First-principles data

When CsLi2Cd2Cl7 in I4/mmm is calculated with r2SCAN+rVV10, the mean atomic volume is 23.7 A^3/atom.
We ran r2SCAN+rVV10 on monoclinic Al<sub>2</sub>LiBr<sub>8</sub> in C2/m and found that its mean atomic volume is 29.7 A^3/atom.
We ran DFT (r2SCAN) on orthorhombic Ag<sub>2</sub>S in P2<sub>1</sub>2<sub>1</sub>2<sub>1</sub> and found that its mean atomic volume is 18.3 A^3/atom. In the lab, Ag2S (P21/c) shows a volume of 18.95 Å³/atom (diffraction).
When monoclinic SnBi<sub>2</sub>S<sub>4</sub> in C2/m is calculated with r2SCAN+rVV10, the mean atomic volume is 27.2 A^3/atom.
When tetragonal Ga<sub>12</sub>PdY<sub>2</sub> in P4/nbm is calculated with DFT (r2SCAN), the mean atomic volume is 18.5 A^3/atom.
When trigonal MnCu<sub>2</sub>Cs<sub>3</sub>Br<sub>8</sub> in P-3m1 is calculated with r2SCAN+U+rVV10, the mean atomic volume is 33.4 A^3/atom.
We ran DFT (r2SCAN) on FeCoNi3 in Cmcm and found that its mean atomic volume is 10.8 A^3/atom.
We ran DFT (r2SCAN) on tetragonal Pu<sub>2</sub>Rb<sub>3</sub>O<sub>7</sub> in I4/mmm and found that its mean atomic volume is 17.4 A^3/atom.
We ran DFT (r2SCAN) on rhombohedral ThLi<sub>8</sub>Se<sub>6</sub> in R-3 and found that its mean atomic volume is 20.5 A^3/atom.
We ran r2SCAN+rVV10 on triclinic Au<sub>3</sub>Se<sub>5</sub> in P1 and found that its mean atomic volume is 25.2 A^3/atom.
When tetragonal V<sub>5</sub>B<sub>2</sub>P in I4/mcm is calculated with DFT (r2SCAN), the mean atomic volume is 10.7 A^3/atom.
We ran r2SCAN+U+rVV10 on orthorhombic Co<sub>2</sub>NiO<sub>6</sub> in Cmce and found that its mean atomic volume is 9.9 A^3/atom.
We ran r2SCAN+rVV10 on triclinic C<sub>17</sub>H<sub>17</sub>N<sub>3</sub>O<sub>2</sub> in P-1 and found that its mean atomic volume is 8.9 A^3/atom.
When cubic Bi<sub>4</sub>Ni<sub>3</sub>La<sub>3</sub> in I-43d is calculated with DFT (r2SCAN), the mean atomic volume is 24.7 A^3/atom.
We ran r2SCAN+rVV10 on SnGe2S6 in C2/c and found that its mean atomic volume is 24.4 A^3/atom.
We ran DFT (r2SCAN) on rhombohedral IrPbK<sub>3</sub>O<sub>6</sub> in R-3c and found that its mean atomic volume is 16.3 A^3/atom.
When triclinic Al<sub>2</sub>ZnAu<sub>8</sub> in P-1 is calculated with DFT (r2SCAN), the mean atomic volume is 17.1 A^3/atom.
We ran r2SCAN+rVV10 on monoclinic PSe in C2/m and found that its mean atomic volume is 25.1 A^3/atom.
When tetragonal Zn<sub>3</sub>RhLa<sub>2</sub>Ge<sub>4</sub> in P-4m2 is calculated with DFT (r2SCAN), the mean atomic volume is 19.4 A^3/atom.
We ran DFT (r2SCAN) on orthorhombic AlZn<sub>2</sub>Pd<sub>5</sub> in Pbam and found that its mean atomic volume is 14.2 A^3/atom.
When K3Br2F in Pnma is calculated with r2SCAN+rVV10, the mean atomic volume is 30.1 A^3/atom.
We ran DFT (r2SCAN) on ZrTa6C3S6 in C2/m and found that its mean atomic volume is 16.0 A^3/atom.
When orthorhombic CrLaTe<sub>3</sub> in Pnma is calculated with r2SCAN+rVV10, the mean atomic volume is 27.9 A^3/atom.
When tetragonal Ru<sub>2</sub>MnTi in P4/mmm is calculated with DFT (r2SCAN), the mean atomic volume is 14.0 A^3/atom.